Computed values

[r2SCAN meta-GGA] Ti5WZn2 in I4/mmm, no. 139: average DOS within approximately ±0.2 eV of the Fermi level = 1.274 states/eV per atom
[HSE06 hybrid DFT] antiferrodistortive SrTiO3, F(O) center (6-fold site), 16.7% F doping (remark: doubtful: a missing or small moment may come from starting with too little spin, or none): computed widest gap in the density of states around E_F = 3.425 eV [experiment: undoped SrTiO3 (perovskite, I4/mcm): band gap 3.26 eV (single crystal, 3 K, optical absorption)]
[HSE06 hybrid DFT] LaYAgCu, slab model of the (110) surface, approx. thickness 8 Å, Zn instead of the outermost Ag: work function Φ = 3.14 eV
[PBEsol+D3(BJ)-ATM] NpAu2Si2 in I4/mmm, no. 139, Si(Au) (q = 0) center, supercell size: 25 atoms: average DOS within approximately ±0.4 eV of the Fermi level = 1.481 states/eV per atom, spin polarisation near the Fermi level = 77.21 %, total spin moment per cell = 20.92 Bohr magnetons, highest spin moment of any atom = 3.665 Bohr magnetons
[rVV10] Zr3S2Te4 in P3m1 (remark: doubtful): average DOS within approximately ±0.4 eV of the Fermi level = 0.336 states/eV per atom
[r2SCAN meta-GGA] Sr2SnSbP in Cm, no. 8: electron effective mass = 0.39 m₀
[HISS] Pt2Pd7 (11-20) in P-31m, no. 162, 4.8 Å slab: average DOS within approximately ±0.2 eV of the Fermi level = 0.893 states/eV per atom
[WC] CaV2O6 in C2/m, no. 12, Se(O) center (site 1 of 3), 1/36 substitution: computed widest gap in the density of states around E_F = 1.699 eV, computed HOMO-LUMO gap = 1.699 eV
[r2SCAN meta-GGA] Cs4Cl3Br in I4/mmm: electron effective mass = 0.41 m₀
[DFT (PBEsol)] WSi2O6 in C2/c, no. 15: ΔE_f = -2.44 eV atom⁻¹
[PBEsol+DMFT] Fe4Pd4Ni in I4/mmm, (100) surface, 8.0 Å film: max. long-lived d moment (PM state) = 2.738 Bohr magnetons, max. instantaneous d moment = 2.909 Bohr magnetons
[DFT (PBEsol)] LaNiCuSi2 in I-4m2: average DOS within approximately ±0.2 eV of the Fermi level = 0.440 states/eV per atom
[r²SCAN+rVV10] Y3ScO6 in R-3, no. 148, vanadium dopant on an yttrium site, 1/12 substitution: total spin moment per cell = 2 Bohr magnetons, highest spin moment of any atom = 1.665 Bohr magnetons
[SevenNet-l3i5 (machine-learned potential)] CaCo2SiP in I4mm, no. 107, V(Si) (q = 0) center, pure-element reservoirs, 25-atom supercell: E_f = 2.37 eV
[DFT (PBEsol)] GdFeSi in P4/nmm, neutral Si vacancy, 24-atom cell (remark: doubtful): average outward breathing displacement of the defect's nearest neighbours = -0.182 Å, maximum change in position of a host atom = 0.188 Å
[r2SCAN meta-GGA] CaHfNi2 in P4/mmm, (110) surface, 4.5 Å film: work function Φ = 3.01 eV
[DFT (PBEsol)] LaYAu8Ag4 in P4/mmm, no. 123: atomic volume = 19.1 Å³/atom
[OFR2] Nb2MoGe6 in C222, (001) surface, 6.7 Å film: work function Φ = 4.09 eV
[HSE06 hybrid DFT] chalcopyrite ZnGeAs2 in I-42d, B substituting for Ge, 1 in 8: computed widest gap in the density of states around E_F = 1.230 eV, computed HOMO-LUMO gap = 0.000 eV [experiment: undoped ZnGeAs2 (chalcopyrite, I-42d): band gap 1.15 eV (300 K)]
[r2SCAN meta-GGA] KLiZnTe2 (100) in I-4m2, no. 119, 4.3 Å slab: mean distance to the closest neighbouring atom = 2.753 Å, z_max − z_min of the slab's atomic positions = 4.988 Å, min. internuclear distance = 2.540 Å
[r2SCAN meta-GGA] Pt4Ni4Ga in I4/mmm, no. 139 (remark: doubtful): bulk modulus B = 227 GPa
[HSE06 hybrid DFT] Ti3Zn2Ga in Cmmm, (100) surface, 5.9 Å film: work function Φ = 3.94 eV
[DFT-LDA] Ca2Al3 (100) in Fdd2, no. 43, 5.1 Å slab: average DOS within approximately ±0.2 eV of the Fermi level = 0.601 states/eV per atom
[r²SCAN+SOC] ScZr2P in Cmcm, no. 63: atomic volume = 20.1 Å³/atom
[r2SCAN meta-GGA] MgV4AlC2 (11-20) in P-6m2, no. 187, 4.4 Å slab: surface energy = 2.55 J/m2
[r2SCAN meta-GGA] BaAg2AlSe4 (001) in I222, no. 23, 12.0 Å slab: mean distance to the closest neighbouring atom = 2.557 Å, z_max − z_min of the slab's atomic positions = 10.81 Å, min. internuclear distance = 2.367 Å
[r²SCAN+rVV10+SOC] Sc4IrZn3 in P4/mmm, no. 123, Sc(Zn) (q = 0) center (site 1 of 3), supercell size: 32 atoms: average DOS within approximately ±0.4 eV of the Fermi level = 0.734 states/eV per atom
[PBEsol+DMFT] Hf2CoNi6 in C2/m: max. long-lived d moment (PM state) = 0.377 Bohr magnetons, max. instantaneous d moment = 1.463 Bohr magnetons, quasiparticle mass enhancement factor m*/m_b = 1.498
[r2SCAN meta-GGA] Pd6Au5In in Immm, no. 71, In(Pd) (q = 0) center (next to 6 Au, 2 In and 4 Pd), pure-element reservoirs, 36-atom supercell: E_f = -0.37 eV
[DFT (PBEsol)] ZrIrRhIn in I-4m2, no. 119: average DOS within approximately ±0.4 eV of the Fermi level = 0.304 states/eV per atom
[HSE12s] YRuCo2Ga4 (10-10) in R-3m, no. 166, 4.7 Å slab (remark: doubtful: it includes the strain energy of another functional's geometry): surface energy = 0.69 J/m2
[r²SCAN+D4] Zn3GaO4 in I-42m, neutral O vacancy, 32-atom cell: average DOS within approximately ±0.4 eV of the Fermi level = 0.086 states/eV per atom